Calculated properties

According to PBE, Sr₅SbP₂O₁₂ (P2/m) has an average distance from Sb to its 6 nearest neighbors of 2.162 Å and an average distance from P to its 6 nearest neighbors of 1.778 Å.

In the lab, WS2 (R3m) shows an ionisation energy of 5.74 eV (film, 1 layer). At the rev-vdW-DF2 level, a two-dimensional structure of tungstenite (WS₂) (P6₃/mmc) (4 layers) shows an ionisation energy of 5.38 eV.